Simulation summary

Compound & Symmetry & System & expt. & Method & Remark & Result \\
\hline
(001) gold surface & Fm$\bar{3}$m & 10.3 Å film & - & DFT (PBEsol) & - & electronic DOS in a window of about ±0.2 eV centered on the Fermi energy 0.265 states/eV per atom \\
(010) MnFe$_3$ surface & Cmmm & 4.0 Å film & - & MEAM (force field) & - & surface energy per unit area 2.14 J/m² \\
(100) PdNiGe$_2$ surface & Pmn2$_1$ & 5.3 Å film & - & DFT (PBE) & - & nearest-neighbor distance averaged over all atoms 2.387 angstrom; slab thickness between the outermost nuclei 3.603 angstrom; closest atom–atom distance 2.331 angstrom \\
MoNiSi & F$\bar{4}$3m & - & - & DFT (PBE) & - & E$_f$ 0.03 eV atom⁻¹ \\
(100) Ni$_3$Fe surface & Pmmn & 4.0 Å film & - & DFT (PBEsol) & - & surface energy per unit area 2.33 J/m² \\
V$_2$CP MAX phase & - & - & - & DFT (PBE) & - & electronic DOS in a window of about ±0.4 eV centered on the Fermi energy 0.457 states/eV per atom \\
CaAlAs & P3m1 & - & - & PET-MAD-S 1.6 (machine-learned potential) & - & lowest ω$_{opt}$(Γ) (< 0 if imaginary) 163.1 1/cm \\
germanium & R$\bar{3}$m & point defect $\mathrm{F_{i}}$[0], under +2% of biaxial strain in the (111) plane, 32-atom cell, from the pure elements & - & r2SCAN meta-GGA & doubtful: it includes the strain energy of another functional's geometry & energy of formation -1.94 eV \\
CuAl2-type Ta$_2$Ni & - & - & volume 15.69 Å³/atom (diffraction) & EAM (force field) & - & cell volume per atom 15.4 Å³ per atom \\
diantimony trisulfide & - & atomically thin sheet & - & r2SCAN meta-GGA & - & valence band maximum below the vacuum level 5.43 eV \\
PtPBr & P3m1 & atomically thin sheet, 1 layer & - & PBE+D3(BJ) & - & nearest-neighbor distance averaged over all atoms 2.480 angstrom; thickness d from the bottommost to the topmost atom 3.061 angstrom; unit-cell parameter a 3.482 angstrom \\
alpha-PbF2 & Pnma & (001) surface, 15.7 Å film & bulk PbF2 (Fm-3m): band gap 5.84 eV (298 K, reflectance) & HSE06@PBE & - & calculated lowest direct band-gap energy E$_{dir}$ 5.907 eV \\
Zn2AsBr & P2 & - & - & DFT-LDA & doubtful: it includes the strain energy of another functional's geometry & E$_f$ -0.38 eV atom⁻¹ \\
Pt$_2$PdAu & Pmm2 & - & - & DFT (PBEsol) & doubtful: the average over energy may be far from the value at the Fermi level itself, and can even change the other way & electronic DOS in a window of about ±0.4 eV centered on the Fermi energy 1.220 states/eV per atom \\
HfZrCN & R3m & - & - & SCAN & - & electronic DOS in a window of about ±0.4 eV centered on the Fermi energy 0.230 states/eV per atom \\
(110) rock-salt titanium(III) nitride surface & Fm$\bar{3}$m & 8.9 Å film & - & DFT (PBE) & doubtful: it includes the strain energy of another functional's geometry & surface energy per unit area 2.65 J/m² \\
RhNiAs & P4/nmm & - & - & BLYP & - & electronic DOS in a window of about ±0.4 eV centered on the Fermi energy 0.260 states/eV per atom \\
Sc2S2Se & I-4m2 & (100) surface, 5.7 Å film & - & DFT-LDA & - & nearest-neighbor distance averaged over all atoms 2.411 angstrom; slab thickness between the outermost nuclei 6.481 angstrom; closest atom–atom distance 2.225 angstrom \\
(110) CoCu$_2$ surface & I4/mmm & 6.9 Å film & - & DFT (PBEsol) & - & electronic DOS in a window of about ±0.2 eV centered on the Fermi energy 0.882 states/eV per atom; spin polarization ratio near the Fermi energy -68.53 %; maximum local spin moment 1.778 μ_B \\
WCu$_5$ & P6$_3$22 & - & - & PET-OMat-S (machine-learned potential) & - & elastic stiffness constant C$_{44}$ 28.97 GPa; Hill-averaged Poisson ratio 0.371; isotropic aggregate V$_P$ 4.540 km s⁻¹; v$_t$ (polycrystal) 2.056 km s⁻¹; θ$_D$^el 295.9 K \\
ordered MoS$_{0.5}$Te$_{1.5}$ & P3m1 & - & - & r²SCAN+rVV10 & - & unit-cell parameter a 3.444 angstrom; unit cell dimension c 13.73 angstrom \\
ordered Si$_{0.5}$Sn$_{0.5}$ & R$\bar{3}$m & point defect $\mathrm{Va_{Si}}$[0] (next to 4 Sn), 32-atom cell, Si-rich & - & DFT (PBEsol) & doubtful & energy of formation 1.24 eV \\
GeSSe & P3m1 & atomically thin sheet, 2 layers & - & DFT-LDA & - & cleavage energy E$_{cl}$ 0.20 J/m² \\
SnS2 & I-42d & (110) surface, 9.5 Å film & SnS2 (P-3m1): electron affinity 4.2 eV & RPBE+D3 & - & CBM depth below vacuum 4.67 eV \\